{"formula": "Mn2FePb", "sg": "F-43m", "xc": "PBEsol", "remark": "not the ground state", "total magnetic moment per atom [Bohr magnetons per atom]": 1.9}
{"formula": "HfWNb2C4", "sg": "Pmmm, no. 47", "xc": "AM05", "remark": "doubtful: it includes the strain energy of another functional's geometry", "ΔEf [eV atom⁻¹]": -0.5}
{"formula": "TiSi2C3", "sg": "P3m1, no. 156", "case": "+0.5% biaxial strain in the (10-10) plane", "xc": "PET-OMAD-S+D3(BJ) (machine-learned potential)", "volume [Å^3/atom]": 11}
{"formula": "SrLaAgGe", "sg": "F-43m, no. 216", "xc": "PBEsol", "bulk elastic modulus [GPa]": 53}
{"formula": "Ti3Ni2Zn3", "sg": "P-62m, no. 189", "xc": "LDA", "density of states within about 0.2 eV of the Fermi energy [states/eV per atom]": 0.864}
{"formula": "Se2Br", "sg": "C2/m, no. 12", "case": "on the lattice of Se2Cl", "xc": "HSE06+D3(BJ)", "calculated bandgap [eV]": 1.3}
{"formula": "Be2AsN3", "sg": "Cmc21", "xc": "r2SCAN", "ρ [g/cm^3]": 4.328, "mean nearest-neighbour (NN) spacing [Å]": 1.754, "a-axis lattice constant [Å]": 8.713, "cell parameter along the b axis [Å]": 5.016, "unit-cell parameter c [Å]": 4.740, "average nearest-neighbor distance at the 4-coordinate As site [Å]": 1.804}
{"formula": "CaMgC2N4", "sg": "P2/m, no. 10", "xc": "vdW-DF3-opt1", "mixing energy relative to MgCN2 and CaCN2 in the R-3m structure [meV atom⁻¹]": 23.04}
{"formula": "SnZnTe2", "sg": "P3m1", "xc": "LDA", "volume [Å^3/atom]": 31}
{"formula": "Zn3NF3", "sg": "Pm-3m", "xc": "r2SCAN", "harmonic mean of the directional hole effective masses [m_0]": 0.742}
{"formula": "SrMg5", "sg": "P6/mmm, no. 191", "xc": "r2SCAN+SOC", "volume [Å^3/atom]": 28}
{"formula": "rhombohedral bismuth ferrite", "case": "-1% uniaxial strain along [0001]", "xc": "PBEsol", "calculated minimum direct band gap [eV]": 0.828}
{"formula": "CaAgGaAl2", "sg": "I4mm, no. 107", "xc": "PBEsol", "softest optical mode frequency at q = 0 (negative if unstable) [1/cm]": 106.8, "ab-plane electron-phonon resistivity at 300 K [μΩ cm]": 11.75, "ρph(300 K) along c [μΩ cm]": 14.94, "EPC constant λ": 0.322, "300 K electron mean free path [nm]": 11.90}
{"formula": "2H-molybdenum ditelluride", "experiment": "highest zone-centre phonon = 290 cm⁻¹ (micro-Raman)", "xc": "r2SCAN+rVV10", "remark": "without LO-TO splitting", "highest phonon wavenumber at q = 0 (without LO–TO splitting) [1/cm]": 293}
{"formula": "CaMg2Pd3", "sg": "P4/mmm, no. 123", "case": "on the lattice of CaMg2Ag3", "xc": "r2SCAN", "softest optical mode frequency at q = 0 (negative if unstable) [1/cm]": 56.85}
{"formula": "SrCoF6", "sg": "R-3m", "case": "+2.25% uniaxial strain along [1-100], other dimensions held", "xc": "HSE06", "remark": "doubtful: a missing or small moment may come from starting with too little spin, or none", "largest atomic spin magnetic moment [μ_B]": 1.128}
{"formula": "TaNbCrRu", "sg": "P4mm, no. 99", "xc": "PBEsol", "bulk elastic modulus [GPa]": 252}
{"formula": "TaMn4Rh", "sg": "F-43m", "xc": "r2SCAN", "volume [Å^3/atom]": 12}
{"formula": "ordered HgSe0.4Te0.6", "sg": "R3m, no. 160", "xc": "LDA", "elastic constant C44 [GPa]": 12.41, "ν (Hill average)": 0.369, "longitudinal sound speed in the polycrystalline material [km/s]": 2.903, "polycrystalline transverse sound velocity [km/s]": 1.324, "Debye temperature ΘD from the average sound velocity [K]": 140.6}
{"formula": "Tl3InP2Sb2", "sg": "C2, no. 5", "xc": "PET-OMAD-S (machine-learned potential)", "remark": "without LO-TO splitting", "highest phonon wavenumber at q = 0 (without LO–TO splitting) [1/cm]": 294}
{"formula": "ZrVPb", "sg": "I4/mmm, no. 139", "xc": "r2SCAN", "volume [Å^3/atom]": 20}
{"formula": "MoVTe4", "sg": "P-6m2, no. 187", "case": "-4.5% uniaxial strain along [1-100], other dimensions held", "xc": "rVV10", "softest optical mode frequency at q = 0 (negative if unstable) [1/cm]": 23.31}
{"formula": "AgCuAl", "sg": "Ama2", "xc": "r2SCAN", "EPC constant λ": 0.312, "300 K electron mean free path [nm]": 17.93}
{"formula": "ordered LiIn0.5Al0.5Se0.5S1.5", "sg": "P1, no. 1", "xc": "r2SCAN", "ω_max(Γ) of the simulation cell [1/cm]": 429.6, "mixing energy relative to Li2InAlSe4 and Li2InAlS4 in the I-4 structure [meV atom⁻¹]": 3.055}
{"formula": "ZrZn2Ge", "sg": "I4/mmm, no. 139", "xc": "PET-OMAD-S (machine-learned potential)", "volume [Å^3/atom]": 17}
{"formula": "Zr2WRh", "sg": "P4/mmm, no. 123", "xc": "HSE06", "Debye temperature ΘD from the average sound velocity [K]": 287.7}
{"formula": "CGe2Si5", "sg": "I-42m, no. 121", "case": "+1.5% shear strain between [110] and [001]", "xc": "r2SCAN", "remark": "without LO-TO splitting", "highest phonon wavenumber at q = 0 (without LO–TO splitting) [1/cm]": 671}
{"formula": "HfSnS2Se2", "sg": "Cm, no. 8", "case": "-1.5% uniaxial strain along [001]", "xc": "r2SCAN+D3(BJ)-ATM", "remark": "doubtful: the gap is so narrow that the bands may be crossed or inverted", "calculated minimum direct band gap [eV]": 0.663}
{"formula": "Y2SiTe", "sg": "P4/mmm", "xc": "HSE06", "Debye temperature ΘD from the average sound velocity [K]": 301.4}
{"formula": "AlBP2", "sg": "R3m", "xc": "LDA", "volume [Å^3/atom]": 16}
{"formula": "LaLuCu2O2Te2", "sg": "P4mm, no. 99", "xc": "PBEsol+U", "elastic constant C13 [GPa]": 53.90, "elastic constant C33 [GPa]": 99.97, "elastic constant C44 [GPa]": 17.06, "ν (Hill average)": 0.335, "longitudinal sound speed in the polycrystalline material [km/s]": 3.829, "polycrystalline transverse sound velocity [km/s]": 1.908}
{"formula": "hafnon (hafnium silicate)", "case": "at 5 GPa", "experiment": "HfSiO4 (I41/amd) at ambient pressure: volume = 10.73 Å³/atom (diffraction)", "xc": "WC", "volume [Å^3/atom]": 11}